crystal; symmetry; system; measured; theory; remark; result
Hg4Zn2S3Se3; P3m1; -; -; PET-OMAD-S (machine-learned potential); -; atomic volume 24.8 Å³/atom
Rb2KIrO6; Fm-3m; -; -; r²SCAN; -; atomic volume 17.4 Å³/atom
chalcopyrite CuAlTe2; -; biaxially strained by -1.5% in the (100) plane; -; r²SCAN; without LO-TO splitting; highest phonon wavenumber at q = 0 (without LO–TO splitting) 322 1/cm
KTaO3; Pm-3m; +3.6% [001]/[110] shear strain; KTaO3 (Pm-3m): band gap 3.5 eV (n-type); HSE06; -; calculated Eg 3.43 eV
Ta3Rh5; Cmmm; biaxially strained by -0.8% in the (001) plane; -; MACE-MPA-0 (machine-learned potential); -; atomic volume 15.4 Å³/atom
PbO2; C2/m; uniaxial [010] strain of +3%; unstrained PbO2 (P42/mnm): highest zone-centre phonon 653 cm⁻¹ (Raman); PBEsol; without LO-TO splitting; highest phonon wavenumber at q = 0 (without LO–TO splitting) 605 1/cm
GaAlB2N4; Pm; biaxially strained by -1.5% in the (010) plane; -; PBEsol; -; "total energy per atom referenced to zero strain 8.006 meV atom⁻¹; ⟨σ∥⟩ (tension positive) -10.48 GPa"
LuAl2Si2; P-3m1; -; -; mBEEF; -; electronic DOS in a window of about ±0.2 eV centered on the Fermi energy 0.277 states/eV per atom
TiCuAg; I4mm; -; -; SCAN+rVV10; -; net spin moment 0.20 μ_B/atom
KAlS2; I-4m2; -; -; MACE-MPA-0 (machine-learned potential); -; atomic volume 23.0 Å³/atom
HfPtZnCu; I-4m2; -; -; PET-MAD-S 1.6 (machine-learned potential); -; lowest ω_opt(Γ) (< 0 if imaginary) 122.9 1/cm
PF3; Ama2; external pressure of 0.5 GPa; -; PBEsol+D3(BJ); -; calculated Eg 5.47 eV
Tl2PbI3Cl; Cm; -; -; HSE06; -; calculated Eg 3.03 eV
Ru2AlSn; P4/mmm; -; -; rMS-RPBEl; -; electronic DOS in a window of about ±0.4 eV centered on the Fermi energy 0.475 states/eV per atom
Al4As3Sb; P3m1; -; -; PET-OMat-S (machine-learned potential); -; "GH 34.22 GPa; VRH-averaged elastic modulus E 86.22 GPa; C11 106.7 GPa; C12 37.94 GPa; C13 30.91 GPa; C33 126.2 GPa"
NaBO2; Cmc2_1; uniaxial [010] strain of -1.5%; unstrained NaBO2 (R-3c): volume 11.08 Å³/atom (diffraction); HSE06; -; atomic volume 13.2 Å³/atom